Simulation summary

formula  symmetry  system  functional  remark  result  measured
tetragonal Co2FN  P-4m2  -  r²SCAN  -  mean Fermi velocity 2.412 10⁵ m/s  -
hexagonal ordered YIn0.5Ga0.5O3  P-6m2  +1% (0001) biaxial strain  GGA-PBEsol  -  strain normal to the (0001) plane -1.139 %  -
cubic ordered Mg0.5Zn0.5Sc2Se4  F-43m  -  GGA-PBEsol  -  mean electron mass 0.25 electron masses  -
orthorhombic CoRhTm6  Pmc21  -  GGA-PBE  -  volume 25.0 Å³ per atom  -
tetragonal PTO  P4mm  -  GW (G0W0@LDA)  -  calculated band gap 3.42 eV  -
Ta3CN2  Amm2  +2.4% uniaxial strain along [100]  GGA-PBEsol  -  energy relative to the unstrained cell 12.34 meV/atom; uniaxial stress, positive in tension 14.32 GPa  -
Mo3Ti4N7  C2/m  -  optB86b-vdW  -  density of states within about 0.4 eV of the Fermi level 0.388 states/eV per atom  -
trigonal CTiW  P3m1  -  LDA  -  density of states within about 0.2 eV of the Fermi level 0.384 states/eV per atom; mean Fermi velocity 2.146 10⁵ m/s  -
hexagonal ordered Sn0.5Ge0.5  P63/mmc  -  rev-vdW-DF2  -  density of states within about 0.2 eV of the Fermi level 0.498 states/eV per atom  -
1T-hafnium disulfide  -  -  LDA  without LO-TO splitting  top optical phonon 335 cm⁻¹  highest zone-centre phonon 340.2 cm⁻¹ (1T, 300 K, Raman scattering)
ordered MoS0.5Se1.5  -  sheet, uniaxial Δa/a0 = +3.2% at fixed transverse dimensions, with a the shortest lattice vector  Stillinger-Weber (force field)  -  energy relative to the unstrained cell 9.827 meV/atom; uniaxial stress, positive in tension 3.108 N/m  -
BaSrV2O6  P-6m2  on the lattice of BaSrMn2O6  GGA-PBEsol  -  mean distance to the nearest neighbour 2.097 Å; mean distance from the V site to its 6 nearest neighbours 1.928 Å  -
rhombohedral N5Sc4Y  R-3m  -  PET-OMAD-S (machine-learned potential)  -  energy of formation -2.02 eV per atom  -
tetragonal Co4NiSi10  I4/m  -0.75% (001) biaxial strain  GGA-PBEsol  -  lattice constant a 8.344 Å; lattice constant c 5.377 Å; density 5.103 g/cm³; mean distance to the nearest neighbour 2.294 Å; shortest distance from Ni to its first shell of neighbours 2.320 Å; longest distance from Ni to its first shell of neighbours 2.320 Å  -
O3-NaO2Rh  -  -3% (0001) biaxial strain  LDA  -  calculated band gap 1.26 eV  unstrained NaO2Rh (R-3m): band gap 1.8 eV (298 K, UV-vis diffuse reflectance)
fcc ruthenium  -  -  GGA-PBEsol  -  density of states within about 0.2 eV of the Fermi level 1.049 states/eV per atom; mean Fermi velocity 6.917 10⁵ m/s  -